[r2SCAN] IrCo2Ni8 [C2/m], -3% uniaxial strain along [010]: density of states within about 0.4 eV of the Fermi level = 0.993 states/eV per atom, spin polarisation near the Fermi level = -63.75 %, largest spin moment on one atom = 1.973 μB
[mBEEF] molybdenum palladium sulfide MoPdS₄ [#14], at the lattice parameters of MoPdSe₄: density of states within about 0.4 eV of the Fermi level = 0.592 states/eV per atom
[PBEsol+SOC] intermetallic Mn₆InGa₃Al₂ [#8]: density of states within about 0.4 eV of the Fermi level = 0.563 states/eV per atom, largest spin moment on one atom = 2.500 μB, largest orbital moment on one atom, in size = 0.022 μB
[AM05] barium scandium oxide Ba₃Sc₂O₇ [#139] (remark: doubtful: the average over energy may be far from the value at the Fermi level itself, and can even change the other way): density of states within about 0.4 eV of the Fermi level = 0.951 states/eV per atom
[LDA] ordered Ta₀.₅Nb₀.₅Al₃ [#65]: density of states within about 0.4 eV of the Fermi level = 0.174 states/eV per atom
[rVV10] hafnium palladium silicide Hf₃Pd₄Si₄ [#71] (remark: doubtful: the average over energy may be far from the value at the Fermi level itself, and can even change the other way): density of states within about 0.4 eV of the Fermi level = 0.342 states/eV per atom
[HSEsol] InSb₄Te₇ [#164]: density of states within about 0.4 eV of the Fermi level = 0.206 states/eV per atom
[WC] SrLaCd2Si2 [Pmma]: density of states within about 0.4 eV of the Fermi level = 0.534 states/eV per atom
[HSE06] intermetallic TaNb₂Ni₂Al₇ [#8], external pressure of 8 GPa: density of states within about 0.4 eV of the Fermi level = 0.359 states/eV per atom
[r2SCAN] intermetallic Fe₃Mn₂Pt₄Ni₃ [#10] (remark: not the ground state): density of states within about 0.4 eV of the Fermi level = 0.599 states/eV per atom, spin polarisation near the Fermi level = -39.33 %, largest spin moment on one atom = 3.674 μB
[rev-vdW-DF2] LaSe5 [Cmcm]: density of states within about 0.4 eV of the Fermi level = 0.446 states/eV per atom
[SCAN+rVV10] Sc3UCo6Ge2 [P3m1], +3% biaxial strain in the (0001) plane, other dimensions held: density of states within about 0.4 eV of the Fermi level = 0.957 states/eV per atom
[rev-vdW-DF2] niobium tin platinum sulfide NbSn₂PtS₈ [#10]: density of states within about 0.4 eV of the Fermi level = 0.254 states/eV per atom
[r2SCAN] La₆SbBi₅ [#12], [100] axis strained uniaxially by +1.5%: density of states within about 0.4 eV of the Fermi level = 0.120 states/eV per atom, energy relative to the unstrained cell = 1.574 meV/atom, uniaxial stress, positive in tension = 0.931 GPa
[mBEEF] hematophanite (Fe₃Pb₄O₈Cl): density of states within about 0.4 eV of the Fermi level = 0.165 states/eV per atom, spin polarisation near the Fermi level = -70.29 %, largest spin moment on one atom = 4.106 μB; vs expt.: ordered moment 3.94 μB (for Fe, at 10 K, by neutron diffraction, on a powder)
[r2SCAN] HfTi3Se8 [C2/m], +1.5% biaxial strain in the (001) plane, other dimensions held (remark: doubtful: the average over energy may be far from the value at the Fermi level itself, and can even change the other way): density of states within about 0.4 eV of the Fermi level = 0.199 states/eV per atom